Calculated properties

formula & space group & system & functional & calculated E$_{g}$^dir [eV] & measured \\
\hline
Mg2ZnO3 & P-3m1 & (10-10) surface, 5.2 Å film & HSE06@PBE & 2.892 & - \\
MoSeTe & P$\bar{3}$m1 & sheet, 3-layer-thick film & rSCAN & 1.335 & - \\
AsGa$_{3}$P$_{2}$(100) surface & Cmc2$_{1}$ & 17.5 Å thick layer & HSE06@PBE & 2.132 & - \\
GaLiSSe & Pmn2$_{1}$ & - & HSE06@PBE & 1.748 & - \\
ZrTiO4 & Pmc21 & - & DFT (PBE) & 2.974 & ZrTiO4 (alloy, Pbcn): band gap = 3.65 eV (diffuse reflectance at room temperature) \\
O$_{3}$Sn$_{2}$Zn(100) surface & C2/m & 13.3 Å thick layer & DFT (PBEsol) & 1.816 & - \\
diamond cubic Si & Fd-3m & (001) surface, 13.7 Å film, hydrogen-capped & HSE06@PBE & 1.654 & bulk Si (crystalline silicon, Fd-3m): smallest direct gap = 3.35 eV (E0' transition) \\
O$_{5}$Sn$_{2}$Zn(001) surface & Cmcm & 10.4 Å thick layer & HSE06@PBE & 2.317 & - \\
SSeW & P$\bar{3}$m1 & sheet, 2-layer-thick film & HSE06@PBE & 2.313 & SSeW (alloy, P63/mmc): optical gap = 1.77 eV (1 layer, micro-photoluminescence peak) \\
CuH$_{2}$Li(110) surface & I$\bar{4}$2d & 4.5 Å thick layer & DFT (PBE) & 2.215 & - \\
InTe & P63/mmc & sheet, 1 layer & HSE06@PBE & 2.266 & InTe (P63/mmc): band gap = 2.1 eV (film, 1 layer, scanning tunnelling spectroscopy) \\
Ga3PAs2 & Pmn21 & - & HSE06@PBE & 1.716 & - \\